{"formula": "CuAu-ordered GaAs₀.₅P₀.₅", "sg": "No. 115", "expt.": "GaAs0.5P0.5 (alloy, F-43m): band gap 2.0 eV (300 K)", "xc": "G0W0 with spin-orbit coupling", "calculated band gap [eV]": 1.97}
{"formula": "ordered Sr₀.₅Ca₀.₅Zn", "sg": "No. 26", "xc": "r2SCAN+rVV10", "energy of formation [eV/atom]": -0.20}
{"formula": "Zr₈C₃O₂", "sg": "No. 12", "xc": "r²SCAN", "bulk modulus [GPa]": 170}
{"formula": "ScAlCO", "sg": "P63mc", "xc": "strained cells' levels (r2SCAN, without spin-orbit coupling)", "electrons' deformation potential [eV]": 2.2}
{"formula": "chalcopyrite MgSnAs₂", "case": "temperature: 300, mass of: Mg, mass: 9.0", "xc": "Boltzmann equation in r2SCAN, with Mg's mass set to 9", "mean lattice thermal conductivity at 300 K by the Boltzmann equation in r2SCAN, with one element's mass changed [W/(m K)]": 14.07, "lattice thermal conductivity in its best direction at 300 K by the Boltzmann equation in r2SCAN, with one element's mass changed [W/(m K)]": 14.49, "lattice thermal conductivity in its worst direction at 300 K by the Boltzmann equation in r2SCAN, with one element's mass changed [W/(m K)]": 13.86, "ratio of the best direction's lattice thermal conductivity to the worst's at 300 K by the Boltzmann equation in r2SCAN, with one element's mass changed": 1.04, "mean lattice thermal conductivity with one isotope of each element at 300 K by the Boltzmann equation in r2SCAN, with one element's mass changed [W/(m K)]": 14.46, "mean width of the phonons, as a share of their frequency, at 300 K by the Boltzmann equation in r2SCAN, with one element's mass changed [%]": 0.50}
{"formula": "YMgCo2Ni2", "sg": "Imm2", "case": "(031) surface", "xc": "r²SCAN", "surface energy [J/m2]": 1.83}
{"formula": "15R-zinc sulfide", "xc": "r2SCAN+rVV10", "lattice thermal conductivity in its best direction at 300 K by the Boltzmann equation in r2SCAN [W/(m K)]": 34.90, "rise in the lattice thermal conductivity in r2SCAN with dispersion forces at 300 K with one isotope of each element [%]": 12.0}
{"formula": "Ti-Sn compound Ti₃Sn", "sg": "No. 221", "xc": "r2SCAN+rVV10", "bulk modulus [GPa]": 112}
{"formula": "ZnAlAsSe", "sg": "No. 31", "xc": "r2SCAN+rVV10", "volume [Å³/atom]": 22.6}
{"formula": "kermesite (Sb2OS2)", "sg": "P-1", "xc": "Boltzmann equation in r2SCAN+rVV10", "share of the lattice thermal conductivity that is tunnelling between modes at 300 K by the Boltzmann equation in r2SCAN [%]": 11.00, "ratio of the best direction's lattice thermal conductivity to the worst's at 300 K by the Boltzmann equation in r2SCAN": 4.80, "lattice thermal conductivity in its worst direction at 300 K by the Boltzmann equation in r2SCAN [W/(m K)]": 0.90, "mean width of the phonons, as a share of their frequency, at 300 K by the Boltzmann equation in r2SCAN [%]": 2.70, "mean lattice thermal conductivity at 300 K by the Boltzmann equation in r2SCAN [W/(m K)]": 2.12}
{"formula": "testibiopalladite (PdSbTe)", "xc": "PBEsol", "density [g/cm³]": 8.48, "energy above competing phases [meV/atom]": -26, "states at Fermi level [per eV per atom]": 0.44}
{"formula": "strontium copper silicide (SrCu₄Si)", "sg": "No. 65", "xc": "r²SCAN", "phonon-limited resistivity at 300 K along the best direction in r2SCAN, with any correction for spin-orbit coupling [μΩ cm]": 11.46}
{"formula": "Cu₂MgSiS₄", "sg": "No. 31", "xc": "HSE06 with independent particles, at long wavelengths", "long-wave birefringence by independent particles on HSE06's bands": 0.047, "long-wave refractive index by independent particles on HSE06's bands": 2.31}
{"formula": "CaCu3Ga2", "sg": "P6/mmm", "case": "(11-20) surface", "xc": "r²SCAN", "surface energy [J/m2]": 1.11}
{"formula": "Mn-Fe-Ga compound MnFe₄Ga", "sg": "No. 156", "case": "(11-20)-oriented surface", "xc": "r²SCAN", "surface energy [J/m2]": 1.93}
{"formula": "strontium iridium carbide (Sr₄Ir₃C₅)", "sg": "No. 12", "xc": "r²SCAN", "net moment [μB/atom]": 0.00}